Simulation summary

Q: What does DD-RSH-CAM give for Sc2PbZrO6 (R3)?
A: The calculated largest spacing between adjacent energy levels near the Fermi level is 5.411 eV and the calculated highest occupied to lowest unoccupied eigenvalue gap is 5.411 eV.

Q: What does r²SCAN give for W substituting for Cr in C40 CrSi2 (P6222) (1 in 9)?
A: The calculated largest spacing between adjacent energy levels near the Fermi level is 0.498 eV and the calculated highest occupied to lowest unoccupied eigenvalue gap is 0.498 eV.
In the lab, undoped CrSi2 (C40 hexagonal, P6222) shows a band gap of 0.35 eV (indirect).

Task: estimate the HSE06 result for Sn substituting for Cu in CuBS2 (I-42d) (1 in 8).
Answer: calculated largest spacing between adjacent energy levels near the Fermi level 0.791 eV and calculated highest occupied to lowest unoccupied eigenvalue gap 0.000 eV
As measured, undoped CuBS2 (I-42d) has a band gap of 3.61 eV (powder, UV-Vis diffuse reflectance).

Task: estimate the RS-DDH result for a neutral vacant O site (3-fold site) in InAsO4 (Cmcm) (supercell size: 36 atoms).
Answer: calculated largest spacing between adjacent energy levels near the Fermi level 3.985 eV and calculated highest occupied to lowest unoccupied eigenvalue gap 3.985 eV

Task: estimate the HSE06 result for ordered In0.5Ga0.25Al0.25N (P-42m).
Answer: calculated largest spacing between adjacent energy levels near the Fermi level 1.919 eV and calculated highest occupied to lowest unoccupied eigenvalue gap 1.919 eV

Task: estimate the PBEsol result for a Cs-for-Ba substitution (12-fold site) in Nb2SrBa3O9 (P-3m1) (substitution level 1/9) (remark: doubtful: this method may have relaxed the cell to another structure than the given one).
Answer: calculated largest spacing between adjacent energy levels near the Fermi level 3.096 eV

Task: estimate the HSE06 result for a Cl-for-Se substitution (site 3 of 3) in SnPb4S2Se3 (R3m) (substitution level 1/12).
Answer: calculated largest spacing between adjacent energy levels near the Fermi level 0.591 eV and calculated highest occupied to lowest unoccupied eigenvalue gap 0.000 eV

Task: estimate the DD-RSH-CAM result for Br substituting for O in Mg2GeO4 (Fd-3m) (1 in 32) (remark: doubtful).
Answer: calculated largest spacing between adjacent energy levels near the Fermi level 3.008 eV
As measured, Mg2GeO4 (spinel, Fd-3m) has an optical gap of 5.1 eV (film, spectroscopic ellipsometry).

Task: estimate the HISS result for CaGe2O5 (P-1).
Answer: calculated largest spacing between adjacent energy levels near the Fermi level 5.950 eV and calculated highest occupied to lowest unoccupied eigenvalue gap 5.950 eV

Task: estimate the DD-RSH-CAM result for an Au-for-Cr substitution in CrBaP2O7 (P-1) (substitution level 1/4).
Answer: calculated largest spacing between adjacent energy levels near the Fermi level 6.073 eV, calculated highest occupied to lowest unoccupied eigenvalue gap 6.073 eV, total magnetization of the cell 11 μB and maximum atom-resolved spin moment 3.448 μB

Q: What does PBE0@PBE give for rocksalt KH?
A: The calculated largest spacing between adjacent energy levels near the Fermi level is 5.229 eV and the calculated highest occupied to lowest unoccupied eigenvalue gap is 5.229 eV.

Task: estimate the HSE06 result for a Hf-for-Sn substitution in ilmenite SnCdO3 (R-3) (substitution level 1/8).
Answer: calculated largest spacing between adjacent energy levels near the Fermi level 3.033 eV and calculated highest occupied to lowest unoccupied eigenvalue gap 3.033 eV
Experiment gives undoped SnCdO3 (ilmenite, R-3) a band gap of 3.07 eV.